Calculations on spessartine (Mn3Al2Si3O12) with optB86b-vdW yield a computed Eg^dir of 2.47 eV.
With hybrid DFT (HSE06), we obtain for α-NiS a computed Eg^dir of 2.54 eV.
With LC-ωPBE, we obtain for NaGe3P3 (space group Pmc21, orthorhombic) (structure from r2SCAN relaxation) a computed Eg^dir of 6.37 eV.
Experimentally, AgAlTe2 (I-42d) has a band gap of 2.27 eV (chalcopyrite, direct). With HSEsol, we obtain for chalcopyrite AgAlTe2 a computed Eg^dir of 2.09 eV.
Experiment gives CaTa4O11 (P6322) a band gap of 4.5 eV (optical transmission). With HSE06+D3, we obtain for CaTa4O11 (space group P6322) a computed Eg^dir of 5.30 eV.
Calculations on CsLu7S11 (space group Cmce) with r²SCAN0 yield a computed Eg^dir of 3.91 eV.
In experiments on Y3Sc2Al3O12 (Ia-3d), the band gap is 6.0 eV (garnet, 298 K). Calculations on Y3Sc2Al3O12 (space group Ia-3d) (on the r2SCAN structure) with r²SCANh yield a computed Eg^dir of 5.86 eV.
With r²SCANh, we obtain for CuMnO2 (space group C2/m) (on the r2SCAN+U structure) a computed Eg^dir of 1.92 eV.
With DFT-PBEsol, we obtain for Mg7Si4O14(OH)2 (space group C2, monoclinic) a computed Eg^dir of 4.38 eV.
When Li2In2GeSe6 (Cc) is measured, the band gap is 2.3 eV (powder). With HSE06 with spin-orbit coupling, we obtain for Li2In2GeSe6 (space group Cc, monoclinic) (cell and ions relaxed in r2SCAN+rVV10) a computed Eg^dir of 2.08 eV.
With HISS, we obtain for KSi2P3 (space group C2/c, monoclinic) (structure from r2SCAN relaxation) a computed Eg^dir of 2.08 eV.
Calculations on La2O2Te (space group I4/mmm, tetragonal) with hybrid DFT (HSE06) yield a computed Eg^dir of 3.06 eV.
Calculations on NaCeP2Se6 (space group P21/c, monoclinic) with optB86b-vdW yield a computed Eg^dir of 0.20 eV.
Experimentally, MgWO4 (P2/c) has an optical gap of 4.17 eV (at an unstated temperature, by ultraviolet–visible spectroscopy, on a sample made by solid-state reaction). Calculations on monoclinic MgWO4 with B3LYP yield a computed Eg^dir of 5.20 eV.
Measurements on SrIn2O4 (Pnma) find a band gap of 3.6 eV (tunnel structure). With G0W0 from PBE, we obtain for SrIn2O4 (space group Pnma, orthorhombic) (structure from r2SCAN relaxation) a computed Eg^dir of 3.59 eV.
With PBEsol-1/2, we obtain for Bi2WO6 (space group Pca21, orthorhombic) (structure from r2SCAN relaxation) a computed Eg^dir of 4.05 eV.
Calculations on Li2WO3(TeO3) (space group P21/c, monoclinic) (structure from r2SCAN relaxation) with G0W0 from r²SCAN yield a computed Eg^dir of 5.80 eV.
Experimentally, RbSn2Br5 (I4/mcm) has an optical gap of 3.08 eV (powder, 295 K, diffuse reflectance). Calculations on RbSn2Br5 (space group I4/mcm, tetragonal) (cell and ions relaxed in r2SCAN+rVV10) with DD-r²SCANH with spin-orbit coupling yield a computed Eg^dir of 3.87 eV.
With r²SCAN+D3, we obtain for PbFeO(BO3) (space group Pnma, orthorhombic) a computed Eg^dir of 1.57 eV.
Calculations on sillenite-type Bi12TiO20 with HSE06, corrected for spin-orbit coupling yield a computed Eg^dir of 3.51 eV.
With DFT-PBEsol, we obtain for scheelite-type PbMoO4 a computed Eg^dir of 2.70 eV.
Measurements on NaSb (P21/c) find a band gap of 0.82 eV. With GLLB-SC, we obtain for NaSb (space group P21/c, monoclinic) (cell and ions relaxed in r2SCAN+rVV10) a computed Eg^dir of 1.29 eV.
In experiments on Li2B4O7 (I41cd), the optical gap is 7.3 eV (absorption edge). With DFT-PBE, we obtain for Li2B4O7 (space group I41cd, tetragonal) a computed Eg^dir of 5.69 eV.
With r²SCANh, we obtain for CsTa3O6(SeO3)2 (space group P-3m1, trigonal) (structure from r2SCAN relaxation) a computed Eg^dir of 3.99 eV.